Q: What does DD-RSH-CAM give for Hf$_{2}$Zr$_{2}$S$_{5}$Se$_{3}$ (space group Pm)?
A: The computed maximum bandgap in the neighbourhood of the Fermi energy is 1.115 eV and the computed HOMO-LUMO gap is 1.115 eV.

Q: What does HSE06+D3 give for a 2D form of BiSb$_{3}$S$_{2}$Te$_{4}$ (space group Pm) (1L nanosheet) (remark: doubtful)?
A: The valence band maximum below the vacuum level is 5.4 eV.

Task: estimate the HSE06 result for a (11$\bar{2}$0)-oriented surface of CaHgBr$_{2}$ (space group R$\bar{3}$m) (film thickness 10.4 Å).
Answer: valence band maximum below the vacuum level 5.7 eV

Q: What does SevenNet-0 (machine-learned potential) give for Lu2Si2O7 (space group P43212)?
A: The average volume per atom is 12 Å^3/atom.
Experiment gives it a volume of 11.70 Å³/atom (293 K, diffraction).

Task: estimate the r2SCAN result for CaZn$_{3}$PS$_{2}$Cl (space group Immm).
Answer: average distance d$_{avg}$ from Zn to the 6 nearest atoms 2.670 Å

Task: estimate the HSE06 result for AuAg (space group P-3m1) (remark: doubtful).
Answer: DOS within ~0.4 eV of E$_{F}$ 0.293 states/eV per atom

Task: estimate the HSE06 result for a (11$\bar{2}$0)-oriented surface of Ge$_{3}$SeTe$_{2}$ (space group P3m1) (film thickness 6.1 Å).
Answer: computed bandgap 1.1 eV

Q: What does PBEsol give for a (100)-oriented surface of VPd$_{5}$Au$_{2}$ (space group I4/mmm) (film thickness 5.9 Å)?
A: The net spin moment is 0.1 μB per atom.